First-principles data

TaNbC2 [No. 164] / SCAN / average DOS within approximately ±0.4 eV of the Fermi level: 0.309 states/eV per atom
TeSe3 [No. 123] / r2SCAN / lowest zone-center optical phonon frequency (negative if imaginary): 63.07 cm-1
SnGe3Te4 [R-3m] / PBE (remark: without LO-TO splitting) / highest optical phonon frequency at Γ: 152 cm-1
ZnSiN2 [No. 156], (0001)-plane biaxial strain: +1.2% / LDA / lowest zone-center optical phonon frequency (negative if imaginary): 164.5 cm-1
In2AlP2As [No. 44] / PBEsol (remark: doubtful) / ε(0): 13.6
NaBiHf2O6 [P4/mmm], at 20 GPa / GW (G0W0@PBE) / calculated E_g: 3.32 eV
2H-WSe2 [No. 194] / vdW-DF-cx (remark: without LO-TO splitting) / highest optical phonon frequency at Γ: 304 cm-1 [experiment: highest zone-centre phonon 310 cm⁻¹ (resonant Raman scattering)]
SnSi5C6 [P3m1] / GFN1-xTB (tight binding) / average electron effective mass: 0.83 m_e
GeSe, freestanding sheet / PET-OMat-S (machine-learned potential) (remark: without LO-TO splitting) / highest optical phonon frequency at Γ: 232 cm-1
GeAsSe, freestanding sheet / r2SCAN / ionisation energy: 5.93 eV
ScGaB2N4 [Amm2] / MACE-MPA-0 (machine-learned potential) / formation energy: -0.67 eV per atom
CuCrO2 [No. 12], +0.8% [001] uniaxial strain / PET-OMat-S (machine-learned potential) (remark: doubtful) / total energy per atom referenced to zero strain: 0.237 meV per atom / uniaxial normal stress (compression negative): 1.070 GPa
Sr2HfMnO6 [No. 123], (001)-plane biaxial strain: -2.4% / RPBE (remark: not the ground state) / maximum local spin moment: 2.683 Bohr magnetons
Ba3Sn2 [P43212], +1% uniaxial strain along [001] / PBE0@PBE (remark: doubtful: the k-points may have missed a band edge, or a crossing of bands) / calculated E_g: 1.46 eV
NaAu3S2 [C2/m] / PBE / mean atomic volume: 24.9 Å3/atom
In2Ga2AlAs5 [No. 160], R3m-ordered, unlike-pair fraction 29% / PBEsol / ΔE relative to the R3m ordered structure (43% unlike pairs): -1.537 meV per atom
ScAlO3 [No. 12], (001)-plane biaxial strain: +1.5% / rigid-ion Morse (force field) / total energy per atom referenced to zero strain: 5.357 meV per atom / mean in-plane normal stress in the tension-positive convention: 5.181 GPa
Ge4SSe3 [No. 74] / PBE (remark: doubtful: it includes the strain energy of another functional's geometry) / formation energy: -0.19 eV per atom
zinc-blende AlP / PBEsol / mean atomic volume: 20.4 Å3/atom
SnS [P63mc] / PBEsol / energy relative to the Pnma phase: 193.7 meV per atom
TaP [No. 187] / PW91 (remark: without LO-TO splitting) / highest optical phonon frequency at Γ: 358 cm-1 [experiment: TaP (I41md): highest zone-centre phonon 411 cm⁻¹ (single crystal, Raman at room temperature)]
ThRh2Si2 [No. 139], (100)-plane biaxial strain: -1.2% / r2SCAN (remark: without LO-TO splitting) / highest optical phonon frequency at Γ: 421 cm-1
AgIn [P4/mmm] / PBE / average DOS within approximately ±0.2 eV of the Fermi level: 0.353 states/eV per atom / Fermi velocity averaged over the Fermi surface: 11.90 10⁵ m/s
B4N3P [No. 25] / GFN1-xTB (tight binding) (remark: without LO-TO splitting) / highest optical phonon frequency at Γ: 1515 cm-1
Mn5FeGe2 [No. 38], shear strain of +4.5% between the [100] and [010] directions / LDA / magnetic moment: 1.03 Bohr magnetons per atom
Ga2S3 [No. 167], in the unit cell of In2S3 / PET-OMat-S (machine-learned potential) (remark: without LO-TO splitting) / highest optical phonon frequency at Γ: 240 cm-1 [experiment: unstrained Ga2S3 (Cc): highest zone-centre phonon 411 cm⁻¹ (powder, infrared spectroscopy)]
wurtzite ZnS [P63mc] / r2SCAN / average electron effective mass: 0.20 m_e [experiment: electron mass 0.28 m_e (experimental value quoted from Madelung's 1992 compilation)]
CuSbS2 [No. 166] / PET-OMAD-S (machine-learned potential) / formation energy: -0.17 eV per atom [experiment: CuSbS2 (Pnma): formation enthalpy -127 kJ/mol (at 298 K, by electromotive force measurements)]
AgBiPI [R3m] / MACE-MPA-0+D3(BJ) (machine-learned potential) / VRH shear modulus G: 8.76 GPa / Young's modulus (Voigt–Reuss–Hill average): 24.57 GPa / c11: 61.99 GPa / c12: 32.31 GPa / c13: 34.59 GPa / c33: 52.47 GPa
chalcopyrite MgSiAs2 / PBEsol / B_0: 63 GPa
Y2O2Se [No. 164] / AM05 / calculated E_g: 2.10 eV
Co3Ni3P2As4 [No. 8], +1.6% biaxial strain in (010), no Poisson relaxation / MACE-MPA-0 (machine-learned potential) / total energy per atom referenced to zero strain: 6.376 meV per atom / mean in-plane normal stress in the tension-positive convention: 4.536 GPa